DFT results

At the PET-OMAD-S (machine-learned potential) level, Mo₃InTe₃ [P6₃/m, hexagonal] ([112̄0] axis strained uniaxially by +1%) shows a volume of 25 Å³ per atom.

According to PBE, RbKCa₂F₆ [Fm3̄m, cubic] ([001] axis strained uniaxially by +3%) has a volume of 19 Å³ per atom.

When unstrained IrSb3 (Im-3) is measured, the volume is 24.73 Å³/atom (diffraction). According to SevenNet-0 (machine-learned potential), skutterudite IrSb₃ ([111] axis strained uniaxially by -0.8%) has a volume of 26 Å³ per atom.

According to PET-OMat-S (machine-learned potential), Mn₂SSe [P3m1, trigonal] (under biaxial strain of -0.8% in the (101̄0) plane) (remark: not the ground state) has a volume of 24 Å³ per atom.

At the r²SCAN level, Ge₂Sb₂SeTe₄ [Cm, monoclinic] shows a volume of 31 Å³ per atom.

At the MACE-MPA-0+D3(BJ) (machine-learned potential) level, SrPbZr₂O₆ [Pmm2, orthorhombic] ([010] axis strained uniaxially by -3.6%) shows a volume of 15 Å³ per atom.

At the MACE-MPA-0 (machine-learned potential) level, MnCoNi2 [Pmmm] shows a volume of 11 Å³ per atom.

At the PBE level, Pb₂ZrTiO₆ [Pmm2, orthorhombic] (relaxed from Pm) shows a volume of 14 Å³ per atom.

At the PBEsol level, Pb₂ZrTaO₆ [Fm3̄m, cubic] shows a volume of 14 Å³ per atom.

According to PET-OMat-S (machine-learned potential), MoGeSi [I4mm, tetragonal] (under biaxial strain of +1.6% in the (001) plane) has a volume of 15 Å³ per atom.

In experiments on CdAs2O6 (P-31m), the volume is 10.91 Å³/atom (293 K, diffraction). At the PBE level, CdAs2O6 [P-31m] shows a volume of 12 Å³ per atom.

According to r²SCAN, Ba₄Ti₃O₁₀ [Cmce, orthorhombic] (under an applied pressure of 9 GPa) has a volume of 13 Å³ per atom.

At the PBE+D3(BJ) level, Sn₄S₅Te₃ [Cm, monoclinic] shows a volume of 26 Å³ per atom.

According to PET-OMat-S (machine-learned potential), PtNiGe2 [Pmn21] (-3% uniaxial strain along [010]) has a volume of 16 Å³ per atom.

At the PBEsol level, LiRu₃Si₂ [P6/mmm, hexagonal] shows a volume of 15 Å³ per atom.

At the PBE+U level, FeZn2F6 [P42/mnm] shows a volume of 12 Å³ per atom.